{"compound": "HfTeH₂", "space_group": "R3m", "method": "DFT (LDA)", "remark": "without LO-TO splitting", "ω_max(Γ) [1/cm]": 1319}
{"compound": "La₆As₃PSe₂", "space_group": "C2", "method": "optB88-vdW", "density of states within about 0.4 eV of the Fermi energy [states/eV per atom]": 0.377}
{"compound": "CaInLiS₃", "space_group": "C2/m", "method": "WC", "remark": "doubtful", "hole conductivity effective mass (directional harmonic mean) [m0]": 1.281}
{"compound": "K₄AgCl₅", "space_group": "R-3m", "method": "r²SCAN+D3(BJ)-ATM", "V/N [Å³/atom]": 28.1}
{"compound": "zinc blende InN", "system": "-1.2% biaxial strain in the (001) plane", "measured": "unstrained InN (P63mc): volume 15.39 Å³/atom (diffraction)", "method": "DFT-PBEsol", "V/N [Å³/atom]": 15.4}
{"compound": "MoCuAl₂", "space_group": "P4/mmm", "method": "DFT-r2SCAN", "net magnetic moment μ [Bohr magnetons per atom]": 0.16}
{"compound": "SnTi2CGe2", "space_group": "I-4m2", "system": "on the lattice of SnSi2CGe2", "method": "DFT-r2SCAN", "density of states within about 0.2 eV of the Fermi energy [states/eV per atom]": 0.399}
{"compound": "NbTa₂Mo", "space_group": "F-43m", "method": "BLYP", "density of states within about 0.2 eV of the Fermi energy [states/eV per atom]": 1.173, "Fermi-surface average of vF [10⁵ m/s]": 5.505}
{"compound": "MoIrNiZn", "space_group": "I-4m2", "method": "SevenNet-l3i5 (machine-learned potential)", "ΔEf [eV atom⁻¹]": -0.15}
{"compound": "MgNbCuNi", "space_group": "F-43m", "method": "DFT-PBEsol", "density of states within about 0.2 eV of the Fermi energy [states/eV per atom]": 0.462, "Fermi-surface average of vF [10⁵ m/s]": 2.766, "shear modulus (VRH average) [GPa]": 59.64, "aggregate Young's modulus Y (VRH) [GPa]": 157.8, "elastic stiffness c11 [GPa]": 198.7, "elastic stiffness c12 [GPa]": 123.0}
{"compound": "NbWSiC₃", "space_group": "P3m1", "system": "+0.8% biaxial strain in the (10-10) plane", "method": "r²SCAN-L", "V/N [Å³/atom]": 12.6}
{"compound": "Sn₄Se₃Te", "space_group": "Pmmm", "method": "DFT-r2SCAN", "V/N [Å³/atom]": 28.5}